{"compound": "rhombohedral antimony", "method": "PET-OMAD-S (machine-learned potential)", "remark": "without LO-TO splitting", "highest optical phonon frequency at Γ [1/cm]": 135, "lab value": "highest zone-centre phonon 150 cm⁻¹ (at room temperature, by Raman spectroscopy, on crystalline antimony of 99.999% purity)"}
{"compound": "orthorhombic Gd3TaO7", "space_group": "C222_1, No. 20", "method": "PBE+U", "lattice parameter a [Å]": 7.696, "lattice constant b [Å]": 10.71, "c-axis lattice parameter [Å]": 7.571}
{"compound": "tetragonal SrSc2PbO6", "space_group": "P4/mmm, No. 123", "system": "at 6 GPa", "method": "MACE-MPA-0 (machine-learned potential)", "volume per atom [Å³ per atom]": 13.5}
{"compound": "InGaAl2O6", "space_group": "R3", "system": "-3.6% biaxial strain in the (0001) plane", "method": "PBEsol", "remark": "doubtful", "directional harmonic mean hole mass ⟨1/mh*⟩⁻¹ [m_0]": 1.998}
{"compound": "orthorhombic In2GaAlSb4", "space_group": "Pmm2, No. 25", "method": "LDA", "bulk modulus B0 [GPa]": 51}
{"compound": "cubic strontium chloride", "method": "LDA", "remark": "doubtful: it includes the strain energy of another functional's geometry", "energy difference ΔE with respect to the Pnnm phase [meV per atom]": -85.74}
{"compound": "monoclinic TiSi3O8", "space_group": "C2/m, No. 12", "system": "on the lattice of GeSi3O8", "method": "LDA", "directional harmonic mean hole mass ⟨1/mh*⟩⁻¹ [m_0]": 1.406}
{"compound": "orthorhombic Ti2N2O", "space_group": "Cmc2_1, No. 36", "system": "-1% uniaxial strain along [100]", "method": "PBEsol", "remark": "doubtful: the k-points may have missed a band edge, or a crossing of bands", "me* [m_0]": 0.91}
{"compound": "CuCo2CrO4", "space_group": "C2/m", "method": "PET-OMat-S (machine-learned potential)", "bulk modulus B0 [GPa]": 156}
{"compound": "monoclinic CaSeS", "space_group": "Cc, No. 9", "method": "MACE-MPA-0 (machine-learned potential)", "remark": "without LO-TO splitting", "highest optical phonon frequency at Γ [1/cm]": 275}
{"compound": "tetragonal FeNiSi4", "space_group": "P4/mmm, No. 123", "method": "PBEsol", "elastic tensor component C33 [GPa]": 240.0, "elastic tensor component C44 [GPa]": 91.95, "Poisson's ratio (Hill)": 0.340, "polycrystalline longitudinal sound velocity [km/s]": 7.416, "aggregate shear-wave velocity VS [km/s]": 3.652, "Debye temperature from elastic constants [K]": 522.8}
{"compound": "In4AlBAs6", "space_group": "P3m1", "method": "PET-OMAD-S (machine-learned potential)", "ΔEf [eV per atom]": -0.02}